DFT results

1. Al2Mo3O12 (P21/c): DFT-r2SCAN lattice constant a 15.445 Å, cell length b 9.054 Å, c-axis lattice parameter 15.405 Å, β angle 109.15 °
2. Ce2O3 (P-3m1): MS2 lattice constant a 3.854 Å, c-axis lattice parameter 6.023 Å; vs measured: a = 3.892, c = 6.059 Å (trigonal A-type sesquioxide, 300 K, neutron powder diffraction)
3. α-USi2: DFT-PBE lattice constant a 3.907 Å, c-axis lattice parameter 14.198 Å; vs measured: a = 3.98 Å (X-ray diffraction)
4. Mg7Si4O14(OH)2 (C2): r²SCAN0 lattice constant a 10.123 Å, cell length b 11.526 Å, c-axis lattice parameter 5.635 Å, β angle 126.35 °
5. intermetallic Mn3Sn (P63/mmc, No. 194): PBE0 lattice constant a 5.971 Å, c-axis lattice parameter 4.773 Å; vs measured: a = 5.67, c = 4.53 Å (diffraction)
6. NiAs-type PbPt: rVV10 lattice constant a 4.440 Å, c-axis lattice parameter 5.627 Å; vs measured: a = 4.258, c = 5.467 Å (anti-NiAs type, 298 K)
7. MnP-type PdGe (Pnma): HSE06+D3 lattice constant a 5.688 Å, cell length b 3.495 Å, c-axis lattice parameter 6.147 Å; vs measured: a = 5.8, b = 3.5 Å (powder, X-ray diffraction, on the paper's own axes)
8. C15 Cr2Nb: r²SCANh lattice constant a 6.890 Å; vs measured: a = 6.95 Å (MgCu2 type)
9. tetragonal KBH4: DFT-PBE lattice constant a 4.752 Å, c-axis lattice parameter 6.672 Å; vs measured: a = 4.684, c = 6.571 Å (diffraction)
10. Pb2VO8Se2Cl (P21, No. 4): DFT-PBE lattice constant a 8.604 Å, cell length b 5.372 Å, c-axis lattice parameter 11.009 Å, β angle 112.46 °; vs measured: a = 8.333, b = 5.317, c = 10.71 Å (single crystal, 293 K, single-crystal X-ray diffraction, on the paper's own axes)
11. erbium silicide ErSi2 (P6/mmm, No. 191): B3LYP lattice constant a 4.095 Å, c-axis lattice parameter 3.980 Å; vs measured: a = 3.799, c = 4.089 Å (AlB2 type)
12. rock-salt SrS (Fm-3m): DFT-PBEsol lattice constant a 5.970 Å; vs measured: a = 6.02 Å (298 K)
13. half-Heusler BiPdEr: DFT-r2SCAN lattice constant a 6.634 Å; vs measured: a = 6.595 Å (300 K, powder X-ray diffraction)
14. wolframite-type NbInO4: HSEsol lattice constant a 4.816 Å, cell length b 5.739 Å, c-axis lattice parameter 5.102 Å, β angle 91.04 °; vs measured: a = 4.836, b = 5.771, c = 5.144 Å (powder X-ray diffraction, on the paper's own axes)
15. CoPS3 (C2/m, No. 12): revPBE (remark: it relaxed far from the starting structure) lattice constant a 5.822 Å, cell length b 10.085 Å, c-axis lattice parameter 9.352 Å, β angle 108.09 °; vs measured: a = 5.895, b = 10.19 Å (monoclinic layered, single crystal, 160 K, single-crystal neutron diffraction, on the paper's own axes)
16. L12 Pt3Y (Pm-3m, No. 221): DFT (LDA) lattice constant a 4.033 Å; vs measured: a = 4.075 Å (ordered Cu3Au type)
17. post-perovskite PtCaO3: optB88-vdW lattice constant a 3.171 Å, cell length b 9.909 Å, c-axis lattice parameter 7.399 Å; vs measured: a = 3.126, b = 9.92, c = 7.351 Å (diffraction, on the paper's own axes)
18. beryllonite (BeNaPO4): r²SCANh lattice constant a 8.100 Å, cell length b 7.771 Å, c-axis lattice parameter 16.280 Å, β angle 119.78 °
19. intermetallic HoAu2 (I4/mmm, No. 139): AM05 lattice constant a 3.659 Å, c-axis lattice parameter 8.894 Å; vs measured: a = 3.675 Å (C11 type)
20. anglesite (PbSO4) (Pnma, No. 62): vdW-DF2 lattice constant a 8.623 Å, cell length b 5.597 Å, c-axis lattice parameter 7.145 Å; vs measured: a = 8.48 Å (synchrotron powder XRD, on the paper's own axes)
21. CdCl2 (R-3m): DFT (LDA) lattice constant a 3.767 Å, c-axis lattice parameter 17.009 Å; vs measured: a = 3.854 Å (CdCl2 type)
22. YB4 (P4/mbm): vdW-DF3-opt2 lattice constant a 7.078 Å, c-axis lattice parameter 4.004 Å; vs measured: a = 7.11, c = 4.019 Å (tetragonal)
23. fluorite-type LaH2: vdW-DF2 lattice constant a 5.774 Å; vs measured: a = 5.663 Å
24. thorium sulfide ThS (Fm-3m, No. 225): DFT-HSE06 lattice constant a 5.686 Å; vs measured: a = 5.68 Å (rock-salt)